Computed values

SiP2 in Pmc21, #26
functional: r2SCAN+rVV10
net spin moment: 0.00 μB/atom

BeBaO2 in Cmce, #64
functional: r²SCAN
net spin moment: 0.00 μB/atom

Ga2Ca in I41/amd, #141
functional: r²SCAN
net spin moment: 0.00 μB/atom

Mn3Ba2AsP3 in Imm2, #44
functional: r²SCAN
net spin moment: 0.00 μB/atom

Pt4BiTe3 in Imm2, #44
functional: r²SCAN
net spin moment: 0.00 μB/atom

NaBC in P63/mmc, #194
functional: r²SCAN
net spin moment: 0.00 μB/atom

Co3Mn3Sb2 in R-3m, #166
functional: r²SCAN
net spin moment: 1.78 μB/atom

Fe3S4 in C2/m, #12
functional: r2SCAN+rVV10
net spin moment: 0.01 μB/atom
experiment: Fe3S4 (Fd-3m): saturation moment per atom 0.4843 μB (powder, 10 K, magnetometry)